1. Al1 Ca2 Cr1 O5 (Ima2, No. 46): r2SCAN+U compression modulus 149 GPa
2. B3 Fe10 Ga1 (Fm-3m, No. 225): DFT-r2SCAN compression modulus 186 GPa
3. Nb5 P4 Pd4 (I4/m, No. 87): DFT-PBEsol compression modulus 216 GPa
4. La4 Mo2 O11 (P42/n, No. 86): DFT-r2SCAN compression modulus 132 GPa
5. perovskite potassium vanadium trifluoride: r2SCAN+U compression modulus 75 GPa
6. fcc Ir (Fm-3m): DFT-r2SCAN compression modulus 380 GPa; vs measured: bulk modulus = 355 GPa
7. Ni2 O15 Ta8 (C2/c, No. 15): DFT-r2SCAN compression modulus 201 GPa
8. strontium aluminate (SrAl2O4) (C2, No. 5): DFT-r2SCAN compression modulus 85 GPa
9. C4 Ru1 Sc3 (Immm, No. 71): DFT-r2SCAN compression modulus 193 GPa
10. Pd4 Sr2 Zn5 (Fmmm, No. 69): DFT-r2SCAN compression modulus 77 GPa
11. chalcopyrite BeSiAs2: DFT-r2SCAN compression modulus 84 GPa
12. As1 Ca3 Cl3 (Pm-3m, No. 221): DFT-r2SCAN compression modulus 41 GPa
13. Ag2 O8 Sr5 (I4/mmm, No. 139): DFT-r2SCAN compression modulus 99 GPa
14. Co3ZnB2 (C2/m): DFT-r2SCAN compression modulus 214 GPa
15. F2 N2 Ra3 Sr1 (Cm, No. 8): DFT-r2SCAN compression modulus 47 GPa
16. Sn2 Te3 (P-31m, No. 162): r2SCAN+rVV10 compression modulus 20 GPa
17. sodium metasilicate (Na2SiO3) (Cmc21, No. 36): DFT-r2SCAN compression modulus 69 GPa
18. Pd4 Se1 (P-421c, No. 114): DFT-r2SCAN compression modulus 149 GPa
19. Cu1 F6 Ta1 (P42/mcm, No. 132): r2SCAN+rVV10 compression modulus 62 GPa
20. Ge1 P1 Y2 (Cmcm, No. 63): DFT-r2SCAN compression modulus 86 GPa
21. Mg1 P2 (Pna21, No. 33): DFT-r2SCAN compression modulus 59 GPa
22. Ga2 In1 La2 (P4/mbm, No. 127): DFT-r2SCAN compression modulus 58 GPa
23. CeHf3O8 (P-1): DFT-r2SCAN compression modulus 130 GPa
24. Hf5 Si3 (P63/mcm, No. 193): DFT-r2SCAN compression modulus 147 GPa